Calculated properties

At the r2SCAN level, CoNi2Ga (P4/mmm) (remark: without LO-TO splitting) shows a maximum zone-center phonon frequency (no LO-TO splitting) of 281 cm⁻¹.
According to r2SCAN, VSn₂ (P6₂22, No. 180) has a crystal density of 8.093 g/cc, an average nearest-neighbor distance ⟨d_NN⟩ of 2.891 Å, a lattice parameter a of 5.261 Å, a lattice constant c of 7.404 Å and a minimum distance from Sn to any other atom of 2.891 Å.
At the OFR2 level, Au3Ga2 (P-3m1) shows an average volume per atom of 18.3 Å³ per atom.
At the HSE06 level, NbCu₃Al (Cmcm, No. 63) shows a density of states within about 0.2 eV of the Fermi energy of 0.355 states/eV per atom.
According to PBEsol, CsSn₂Br₅ (I4/mcm, No. 140) ([110] axis strained uniaxially by +3%) has an elastic strain energy of 2.702 meV per atom and a stress along the uniaxial loading direction (positive for tension) of 0.873 GPa.
According to r2SCAN+D3(BJ), C₈H₈Br₄ (P2₁/c, No. 14) (+2.25% biaxial strain parallel to (001)) has an average volume per atom of 13.5 Å³ per atom. In the lab, unstrained C8H8Br4 (P21/c) shows a volume of 13.40 Å³/atom (173 K, diffraction).
At the rev-vdW-DF2 level, Nb₃Te₂ (I4/mmm, No. 139) shows a second-order elastic constant C33 of 61.88 GPa, a second-order elastic constant C44 of 11.57 GPa and a Poisson's ratio (Hill) of 0.281.
At the DD-r2SCANH level, C₁₀H₄N₂S₂ (P2₁/c, No. 14) (+1% biaxial strain parallel to (010)) shows a theoretical energy gap of 3.76 eV.
At the HSE06 level, Sc₅Ag₄Al (P4/mmm, No. 123) shows a theoretical energy gap of 0.00 eV.
According to PET-OMat-S (machine-learned potential), MoW6Al (R-3m) has a frequency of the lowest Γ-point optical mode (negative values denote imaginary frequencies) of 104.6 cm⁻¹.
At the r2SCAN level, Cu₂SiSe₄ (I-42m, No. 121) (+2.4% biaxial strain parallel to (110)) shows a lattice parameter a of 5.433 Å, a lattice constant c of 10.70 Å, a crystal density of 4.958 g/cc, an average nearest-neighbor distance ⟨d_NN⟩ of 2.319 Å, a shortest Si–X distance (X in the first shell) of 2.289 Å and a maximum distance from Si to its first-shell neighbors of 2.305 Å.
According to HSE06+D3, ordered Ga₀.₆₂₅Al₀.₃₇₅Te₀.₁₂₅Se₀.₈₇₅ (P3m1, No. 156) (-2.25% biaxial strain parallel to (0001)) has an out-of-plane strain normal to (0001) of 1.571 %.